Computed values

Compound  Symmetry  System  Functional  Volume [Å³/atom]  experimental value
In3GaAs2PSb  #8  -  HSE12s  27.5  -
CaNa2GeCl6  #146  P = 2 GPa  DFT (r2SCAN)  24.2  -
VNbO5  #31  +2.4% (001) biaxial strain  PET-MAD-S 1.6 (machine-learned potential)  13.5  -
ZnSc3  #139  -  DFT (LDA)  19.4  -
InSbO3  #160  P = 1.5 GPa  MS-B86bl  16.1  -
B3As2Sb  #119  +2% (001) biaxial strain  DFT-PBEsol  15.4  -
V4MgC2Sb  P-6m2  -  DFT-PBEsol  13.2  -
Hg2Te2Se3S  #8  -1.5% (001) biaxial strain  PET-OMat-S+D3(BJ) (machine-learned potential)  25.6  -
Mn2B2Si  Cmmm  -1.6% biaxial strain in the (001) plane  SCAN+rVV10  8.1  -
tetragonal PTO  -  +1% (100) biaxial strain  DFT (LDA)  12.1  unstrained PbTiO3 (P4mm): volume = 12.67 Å³/atom (158 K, diffraction)
lonsdaleite-type tin  -  -1% (0001) biaxial strain  MACE-MPA-0 (machine-learned potential)  35.1  unstrained Sn (I41/amd): volume = 27.05 Å³/atom (diffraction)
lead hafnate  #12  -  CHGNet 0.3.0 (machine-learned potential)  15.6  PbHfO3 (Pbam): volume = 14.12 Å³/atom (diffraction)